DFT results

- HfTaAl4 (F-43m): LAK density of states within about 0.4 eV of the Fermi level 0.442 states/eV per atom
- ScNbO4 (C2/c), (010) surface, 10.5 Å film: r²SCAN+D3(BJ) (remark: doubtful: the cells may differ in a second way, such as a distortion that only some of them made, so their differences needn't come from the stated change) electron affinity 3.1 eV
- V3C2 (R-3c, no. 167): HSE06 density of states within about 0.2 eV of the Fermi level 0.478 states/eV per atom
- MnCo4Ni4(100) surface (I4/mmm, no. 139), 7.4 Å thick film: HSE06 (remark: doubtful: it includes the strain energy of another functional's geometry) surface energy 2.0 J/m2
- Lu2Zr2O7(010) surface (C2/m, no. 12), 9.2 Å thick film: HISS ionization potential 7.7 eV
- VMoF6(10-10) surface (R-3, no. 148), 7.4 Å thick film: HSE06 magnetic moment 0.6 μB/atom
- V2W3Sn (Cmmm, no. 65): r2SCAN density 13.64 g/cm³, mean distance to the nearest neighbour 2.687 Å, lattice constant a 4.371 Å, lattice constant b 13.07 Å, lattice constant c 3.291 Å, mean distance from V to its 8 nearest neighbours 2.712 Å
- Pb8Te, (001)-oriented film, approximately 10 Å thick: PBEsol lattice constant a 10.37 Å, mean distance to the nearest neighbour 3.303 Å, height between the outermost atoms 7.494 Å
- Ba3Sc2Bi4 (C2/m): SevenNet-l3i5 (machine-learned potential) formation energy -0.8 eV/atom
- Cd3Zn3S4Se2 (C2, no. 5): PET-OMAD-S (machine-learned potential) shear modulus (Hill average) 22.81 GPa, Young's modulus (Hill average) 61.12 GPa, Poisson's ratio (Hill average) 0.340, longitudinal speed of sound in a polycrystal 4.352 km/s, transverse speed of sound in a polycrystal 2.145 km/s, elastic Debye temperature 252.6 K
- Cu2NiAsS4 (I-42m, no. 121), zinc replacing copper (Zn_Cu), 1/8 substitution: r2SCAN lattice constant a 5.264 Å, lattice constant c 10.37 Å, mean distance from the doped site to its 4 nearest neighbours 2.332 Å, change in volume per atom 1.004 %
- ordered Cd0.25Hg0.75Te (R3m, no. 160): r2SCAN lattice constant a 4.649 Å, lattice constant c 45.46 Å, density 7.169 g/cm³, mean distance to the nearest neighbour 2.843 Å, shortest distance between two atoms 2.840 Å
- BeCdHgS3 (P3m1), neutral S-on-Hg antisite, 24-atom cell, from the pure elements: AM05 (remark: doubtful: it includes the strain energy of another functional's geometry) formation energy 2.7 eV
- Sb2Se2Te (R-3m, no. 166), niobium replacing antimony (Nb_Sb), 1/14 substitution: rVV10 substitution energy -0.3 eV
- Hf2CrIn (P4/mmm, no. 123): PBEsol+SOC density of states within about 0.2 eV of the Fermi level 0.745 states/eV per atom
- ordered Cd0.5Hg0.5Te (P3m1, no. 156), bismuth replacing tellurium (Bi_Te) (site 4 of 6), 1/24 substitution: HSE06 (remark: doubtful) net spin moment of the cell 0.000 μB, largest spin moment on one atom 0.000 μB
- Ag3Cu2 (R-3m, no. 166), platinum replacing silver (Pt_Ag) (next to 12 Ag), 1/21 substitution: MACE-MPA-0 (machine-learned potential) substitution energy -0.1 eV
- Ag8Zn2Ga(110) surface (C2/m, no. 12), 7.8 Å thick film: HSEsol theoretical band gap 0.0 eV
- InAt3 (C2/m, no. 12), two-dimensional (2D) nanosheet, 1-layer-thick film: rVV10 electron effective mass 0.79 m_e
- gold(10-10) surface (Fm-3m, no. 225), 11.1 Å thick film: TM theoretical band gap 0.0 eV [lab value: bulk Au (Fm-3m): band gap 0 eV (a metal, no gap)]
- Hf2ZrNbN4 (P4/mmm), neutral Nb vacancy, 32-atom cell, from the pure elements: PBEsol (remark: doubtful) formation energy 1.1 eV
- Mg2RuIn (P63/mmc), Cd substituting for In, 1 in 8: r2SCAN lattice constant a 4.621 Å, lattice constant c 8.335 Å, mean distance from the doped site to its 3 nearest neighbours 2.695 Å, change in volume per atom -0.163 %
- Mn2Ga2Si(0001) surface (P-3m1, no. 164), 10.0 Å thick film: vdW-DF-cx density of states within about 0.2 eV of the Fermi level 0.598 states/eV per atom, spin polarisation near the Fermi level -29.20 %, largest spin moment on one atom 3.084 μB
- TiAu2Sn (P4/mmm), neutral Ti-on-Au antisite, 32-atom cell, from the pure elements: r²SCAN+D3(BJ)+SOC formation energy -0.5 eV